Simulation summary

* D022 vanadium trialuminide, rhodium replacing aluminum (site 2 of 2), 1 in 27: r²SCAN lattice constant a 3.729 Å, lattice constant c 8.305 Å, mean distance from the doped site to its 12 nearest neighbours 2.702 Å, change in volume per atom -0.018 %
* RbZnP (P6̄m2, No. 187): GGA-PBEsol elastic constant C13 8.85 GPa, elastic constant C33 58.18 GPa, elastic constant C44 15.78 GPa, Poisson's ratio (Hill average) 0.224, longitudinal speed of sound in a polycrystal 4.367 km/s, transverse speed of sound in a polycrystal 2.606 km/s
* MgSc2Pd3 (P-3m1), (10-10) surface, 4.0 Å film: r²SCAN work function 3.51 eV
* Ag₂InNiF₈ (P2/m, No. 10): HSE12 largest spin moment on one atom 1.707 μB
* W2S3Se (P2/m): BEEF-vdW volume 20.3 Å³ per atom
* AuCu3Al2 (C2/c), neutral Al vacancy, 48-atom cell, from the pure elements: r²SCAN formation energy 1.46 eV
* CuNiSbS₃(010) surface (P2₁2₁2₁, No. 19), 3.7 Å film: vdW-DF2 ionization energy 5.49 eV
* orthorhombic copper germanate (Pmma, No. 51), ruthenium replacing germanium, 12.5% Ru: r²SCAN (remark: not the ground state) theoretical widest gap near the Fermi level 0.326 eV, theoretical gap between filled and empty levels 0.326 eV; vs expt.: undoped CuGeO3 (Pmma): optical gap = 3.5 eV (roughly, at an unstated temperature, from the absorption edge)
* MgZn3Hf4N8 (C2): GGA-PBEsol (remark: doubtful: it relaxed to a cell whose proportions differ from the given one's by over 8%) onset of strong absorption (10 per μm) 3.437 eV, reflectance at 589 nm 22.78 %, refractive index at 589 nm 2.826, extinction coefficient at 589 nm 0.000, refractive index at 193 nm 2.033, extinction coefficient at 193 nm 2.312
* PbGeI₄ (C2/m, No. 12), 2D sheet, 3 layers: DFT-LDA electron effective mass 0.23 electron masses
* Rb₄AuBr₃ (Cmmm, No. 65), neutral missing rubidium atom (next to 1 Au and 5 Br), 32-atom cell, from the pure elements: r²SCAN formation energy 4.52 eV
* LaIr₂Al₃ (P6/mmm, No. 191): GGA-PBEsol density of states within about 0.4 eV of the Fermi level 0.575 states/eV per atom
* TiTaNb₂Co₈ (P4̄m2, No. 115), scandium replacing niobium, 1 in 4: r²SCAN (remark: doubtful) net spin moment of the cell 20.7 μB
* perovskite cadmium metastannate(100) surface, 11.2 Å film: r2SCAN+rVV10 surface energy 1.61 J/m²
* TiTaSn(001) surface (I4/mmm, No. 139), 7.3 Å film: r2SCAN+SOC work function 4.12 eV
* IrRhPd (P3̄m1, No. 164): r²SCAN density of states within about 0.2 eV of the Fermi level 1.232 states/eV per atom
* Ca₂Rh₃As (R3̄m, No. 166): SG4 density of states within about 0.4 eV of the Fermi level 0.577 states/eV per atom
* V2MnPd6 (C2/m), (001) surface, 7.7 Å film: GGA-PBEsol (remark: doubtful) magnetic moment 0.17 μB per atom
* TiIn (Pmma, No. 51): r²SCAN (remark: doubtful) mean Fermi velocity 2.287 10⁵ m/s
* Li₂SrAg₂P₂(101̄1) surface (R3̄m, No. 166), 11.0 Å film: HSE ionization energy 3.72 eV
* Ir4Co (I4/m), (110) surface, 4.2 Å film: r²SCAN density of states within about 0.2 eV of the Fermi level 1.439 states/eV per atom, spin polarisation near the Fermi level -16.85 %, largest spin moment on one atom 2.046 μB
* Co₄PdNi₂ (Cm, No. 8): r²SCAN volume 11.4 Å³ per atom
* PtPd3Ni4Si8 (Pm): BEEF-vdW density of states within about 0.4 eV of the Fermi level 0.275 states/eV per atom
* MoRu₄Al₃ (P4/mmm, No. 123), neutral missing molybdenum atom, 32-atom cell: mTASK density of states within about 0.4 eV of the Fermi level 0.551 states/eV per atom
* Li₂AuGe (F4̄3m, No. 216), neutral gold antisite on the lithium site (next to 4 Ge and 4 Li), 32-atom cell: r2SCAN+rVV10 density of states within about 0.4 eV of the Fermi level 0.225 states/eV per atom
* Sn₅HgSe₆(010) surface (C2/m, No. 12), 6.3 Å film: HSE theoretical band gap 0.00 eV
* B2 NiAl (Pm-3m): r2SCAN+SOC density of states within about 0.4 eV of the Fermi level 0.434 states/eV per atom
* MnRhCoZn (F4̄3m, No. 216), neutral cobalt antisite on the manganese site, 32-atom cell, from the pure elements: MACE-MPA-0 (machine-learned potential) formation energy 0.61 eV
* MgYSc₄ (P4/mmm, No. 123), lanthanum replacing yttrium, 1 in 4: SG4 (remark: doubtful: it includes the strain energy of another functional's geometry) substitution energy 0.05 eV
* WSi₂C₃(010) surface (Imm2, No. 44), 4.8 Å film: HISS theoretical band gap 0.00 eV
* PdNiGe (P4/nmm, No. 129), manganese replacing germanium, 1 in 8: MS-B86bl density of states within about 0.4 eV of the Fermi level 0.276 states/eV per atom, spin polarisation near the Fermi level 9.13 %, net spin moment of the cell 4.977 μB, largest spin moment on one atom 4.011 μB
* Hf₂SiGeO₈ (I4̄m2, No. 119): revTPSS electron effective mass 0.52 electron masses